Calculated properties

BN (P-6m2) by PBE0@PBE -> calculated smallest valence-to-conduction band gap at the same k-point 6.528 eV [experimental value: BN (hexagonal (h-BN), P63/mmc): smallest direct gap = 6.45 eV (film, doped, 300 K, photocurrent excitation spectroscopy)]
TlBiS2 (R-3m) by LDA (VWN) (remark: doubtful: the gap is so narrow that the bands may be crossed or inverted) -> calculated smallest valence-to-conduction band gap at the same k-point 0.137 eV [experimental value: band gap = 0.4 eV]
zinc-blende InP (F-43m), +1.5% biaxial strain in the (001) plane, other dimensions held by GW (G0W0 from LDA) -> calculated smallest valence-to-conduction band gap at the same k-point 1.020 eV [experimental value: unstrained InP (F-43m): band gap = 1.35 eV (300 K)]
GaAl2P3 (I-4m2) by GLLB-SC -> calculated smallest valence-to-conduction band gap at the same k-point 2.972 eV
NaCl-type BaTe by GW (G0W0 from LDA) -> calculated smallest valence-to-conduction band gap at the same k-point 2.762 eV
Cu2O (Pn-3m), -0.5% biaxial strain in the (001) plane by HSEsol -> calculated smallest valence-to-conduction band gap at the same k-point 2.075 eV [experimental value: unstrained Cu2O (Pn-3m): band gap = 2.1 eV (direct)]
Al2GaAs3 (#44) by HSE06@PBE -> calculated smallest valence-to-conduction band gap at the same k-point 2.193 eV
CuAu-I Ga0.5Al0.5As, -1.2% uniaxial strain along [001] by GW (G0W0 from PBE) -> calculated smallest valence-to-conduction band gap at the same k-point 1.871 eV